Calculated properties

Q: What does DFT-LDA give for Sn2ZrSe6 (R-3, rhombohedral)?
A: The volume is 24.7 Å³/atom.

Q: What does MACE-MPA-0 (machine-learned potential) give for Sn5SSe2Te2 (I4mm)?
A: The volume is 29.7 Å³/atom.

Q: What does HSE06+D3(BJ) give for TeSe2 (C2/m, monoclinic)?
A: The volume is 25.8 Å³/atom.

Q: What does MS-B86bl give for YZr2Rh3 (P4/mmm, tetragonal)?
A: The volume is 18.6 Å³/atom.

Task: estimate the r2SCAN meta-GGA result for IrPS (Pmn2_1, orthorhombic).
Answer: volume 15.7 Å³/atom

Q: What does HSE06 hybrid DFT give for Na2TlPSe4 (I-42m, tetragonal) (pressurized to 6 GPa)?
A: The volume is 23.7 Å³/atom.

Experiment gives VPd3 (I4/mmm) a volume of 14.34 Å³/atom (diffraction).
Q: What does MACE-MPA-0 (machine-learned potential) give for D022 VPd3 (I4/mmm, tetragonal)?
A: The volume is 14.8 Å³/atom.

When unstrained CdCN2 (R-3m) is measured, the volume is 13.10 Å³/atom (diffraction).
Task: estimate the DFT (PBEsol) result for CdCN2 (R-3m, rhombohedral) (+1.5% (11-20) biaxial strain).
Answer: volume 13.3 Å³/atom

Task: estimate the DFT (PBEsol) result for Na2PbZnF6 (Fm-3m, cubic).
Answer: volume 16.6 Å³/atom

Task: estimate the SevenNet-0 (machine-learned potential) result for Sc2LiCuO4 (R-3m, rhombohedral) (1/1 superlattice).
Answer: volume 13.0 Å³/atom

Q: What does vdW-DF3-opt1 give for GaPSSe3 (P1, triclinic)?
A: The volume is 24.4 Å³/atom.

When BaAg2S2 (P-3m1) is measured, the volume is 23.97 Å³/atom (diffraction).
Task: estimate the r2SCAN meta-GGA result for BaAg2S2 (P-3m1).
Answer: volume 24.1 Å³/atom

Q: What does DFT (PBEsol) give for TiSiC2 (R3m, rhombohedral) (-1% (0001) biaxial strain)?
A: The volume is 11.4 Å³/atom.

Q: What does PET-OMat-S (machine-learned potential) give for Ag2SiS2Te (Imm2, orthorhombic)?
A: The volume is 25.0 Å³/atom.

Task: estimate the SCAN+rVV10 result for N2S3O2 (C2/c, monoclinic) (pressurized to 8 GPa).
Answer: volume 12.8 Å³/atom

Q: What does DFT (PBEsol) give for Cu2PdZn3 (P4/mmm, tetragonal)?
A: The volume is 12.8 Å³/atom.

Task: estimate the DFT (PBEsol) result for NbTa2Ge2Si4 (C222).
Answer: volume 14.8 Å³/atom

Experimentally, unstrained Si (Ia-3) has a volume of 18.26 Å³/atom (diffraction).
Task: estimate the r2SCAN meta-GGA result for Si (Ia-3, cubic) ([111] axis strained uniaxially by -1.2%).
Answer: volume 18.2 Å³/atom

Q: What does HISS give for Mg3HfZr5N3 (Cm)?
A: The volume is 17.7 Å³/atom.

Q: What does BEEF-vdW give for Hf2SnAs3 (P-4m2, tetragonal)?
A: The volume is 20.5 Å³/atom.

Task: estimate the mBEEF result for HfZrAg (P4/nmm, tetragonal).
Answer: volume 20.4 Å³/atom

Task: estimate the DFT (PBEsol) result for MgLaNi2P2 (P-3m1, trigonal) (-0.5% (11-20) biaxial strain).
Answer: volume 15.5 Å³/atom

Task: estimate the r2SCAN meta-GGA result for YPd5Sb (P4/mmm, tetragonal).
Answer: volume 18.1 Å³/atom

Q: What does r2SCAN meta-GGA give for Sc2InN3 (Immm, orthorhombic)?
A: The volume is 11.9 Å³/atom.

Task: estimate the r2SCAN+D3(BJ) result for Zr2SnSe6 (P-3m1, trigonal).
Answer: volume 25.8 Å³/atom

Q: What does r2SCAN meta-GGA give for Re3Sn (Pm-3n)?
A: The volume is 16.0 Å³/atom.

Task: estimate the r2SCAN+SOC result for Mg2Cd (C2/c).
Answer: volume 21.4 Å³/atom

Q: What does DFT (PBEsol) give for MgSnSe3 (R-3)?
A: The volume is 24.3 Å³/atom.

Q: What does PET-MAD-S 1.6+D3(BJ) (machine-learned potential) give for Cs2PdBr3Cl (Amm2, orthorhombic)?
A: The volume is 39.6 Å³/atom.

Q: What does vdW-DF-C09 give for SiSn (Pmma, orthorhombic)?
A: The volume is 27.3 Å³/atom.

Q: What does PET-OMat-S (machine-learned potential) give for Zr6Cr3Ir2Pt (Cmmm, orthorhombic)?
A: The volume is 17.6 Å³/atom.

Q: What does GFN1-xTB (tight binding) give for B2NP (I-42d) (-2.4% biaxial strain in the (001) plane)?
A: The volume is 8.4 Å³/atom.